DFT results

HfBiCl, two-dimensional (2D) nanosheet, +1% biaxial strain in its plane; DFT (r2SCAN); N(E) within ~0.2 eV of EF 0.573 states/eV per atom; avg. in-plane σ2D (tension > 0) 1.049 N/m
Ca3CTe (Pm-3m), -2.25% uniaxial strain along [001], other dimensions held; PET-MAD-S 1.6 (machine-learned potential) (remark: without LO-TO splitting); ω_max(Γ) 416 cm^-1
HfVN2 (P3m1); DFT (PBE); density 10.35 g/cm³; average nearest-neighbour interatomic distance 2.155 Å; unit cell dimension a 3.126 Å; unit cell dimension c 14.64 Å; mean V-site bond distance (CN = 6) 2.140 Å
Al3InAs4 (P-43m), -0.5% uniaxial strain along [110]; GFN1-xTB (tight binding); ΔE vs. the undeformed cell 0.075 meV per atom; longitudinal stress in uniaxial tension (+) or compression (−) -0.254 GPa
LiMg2Ga (Fm-3m); PBE+D3(BJ); volume 17.4 Å3/atom [experimental value: volume = 17.72 Å³/atom (diffraction)]
3R-MoS2; LDA (VWN); me* 0.60 m₀ [experimental value: MoS2 (P63/mmc): electron mass = 0.85 m_e (approximate, electron-doped surface layer, density of order 1e13 cm-2, ARPES)]
4H-GeC, +2% biaxial strain in the (0001) plane, other dimensions held; GW (G0W0 from PBE); computed band-gap energy 2.65 eV
IrNi5Cu2Al8 (Cmmm), -1.2% uniaxial strain along [100]; DFT (PBE); N(E) within ~0.4 eV of EF 0.361 states/eV per atom
SnSrTi2O6 (Fm-3m); SevenNet-0 (machine-learned potential); speed of sound (longitudinal, polycrystalline) 7.293 km s⁻¹; transverse elastic wave velocity in the polycrystal 4.064 km s⁻¹; ΘD (elastic) 583.8 K
GaAlN2 (P3m1), +1% biaxial strain in the (0001) plane; hybrid DFT (HSE06); computed Eg^dir 4.051 eV
BiTaO4 (Cmmm); SevenNet-l3i5 (machine-learned potential); volume 14.5 Å3/atom [experimental value: BiTaO4 (Pnna): volume = 13.72 Å³/atom (diffraction)]
Ga4P2AsSb (P-42m); PBE+D3(BJ); computed Eg^dir 0.315 eV
Cr2AlAs (P21), -3% biaxial strain in the (100) plane; rSCAN; magnetization M 0.57 μB/atom
ZnCl2, two-dimensional (2D) nanosheet; revPBE+D3(BJ); conduction band minimum below the vacuum level 3.06 eV
InTe, two-dimensional (2D) nanosheet, -1% biaxial strain in its plane; PBE0@PBE; computed band-gap energy 2.80 eV
Ta3WVC5 (R3m); DFT (r2SCAN) (remark: doubtful: it includes the strain energy of another functional's geometry); formation energy from the elements -0.49 eV/atom